DFT results

crystal & space group & case & theory & remark & calculated band gap [eV] & measured \\
\hline
AlBN2 & - & sheet & HSE06 hybrid DFT & - & 4.50 & - \\
(010)-oriented monoclinic KO$_{3}$Cl surface & - & film thickness 14.0 Å & PBE+D3 & - & 4.72 & bulk KO3Cl (P21/m): band gap = 8.0 eV (reflection and photoemission yield spectra) \\
(11-20)-oriented trigonal PbSnSSe surface & No. 156 & film thickness 8.2 Å & r2SCAN meta-GGA & - & 0.91 & - \\
ZrPdSn & F-43m & - & DFT (PBEsol) & - & 0.51 & - \\
(11-20)-oriented trigonal ScInN$_{2}$ surface & No. 156 & film thickness 8.9 Å & B3LYP+D3(BJ)-ATM & - & 2.56 & - \\
(100)-oriented orthorhombic In$_{2}$TeS surface & No. 31 & film thickness 8.5 Å & HSEsol & - & 1.82 & - \\
Al$_{3}$GaTe$_{2}$SeS & - & 2D slab & HSE06+D3(BJ) & - & 2.51 & - \\
(100)-oriented orthorhombic Ag$_{2}$CuSn surface & No. 31 & film thickness 6.9 Å & DFT (PBEsol) & - & 0.00 & - \\
HgTe & - & (110) film, about 7 Å thick, with S for the outermost Te & HSE06@PBE & - & 0.74 & - \\
W2MoS3Se3 & Cm & sheet, 2 layers & GLLB-SC & - & 1.83 & - \\
orthorhombic ZrSnS$_{4}$ & No. 74 & - & TPSS & - & 0.48 & - \\
(111)-oriented cubic strontium dihydride surface & No. 225 & film thickness 16.9 Å & WC & - & 1.05 & - \\
normal spinel Mg2SnO4 & Fd-3m & - & HSE06@PBE & - & 3.71 & - \\
Zn2CdMn3Te6 & P312 & - & DFT (PBE) & not the ground state & 0.00 & - \\
(10-10)-oriented hcp nickel surface & - & film thickness 8.5 Å & vdW-DF-cx & - & 0.00 & bulk Ni (phase not stated): band gap = 0 eV (a metal, no gap) \\
orthorhombic germanium monoselenide & - & - & HSE06 hybrid DFT & - & 1.14 & band gap = 1.08 eV (indirect) \\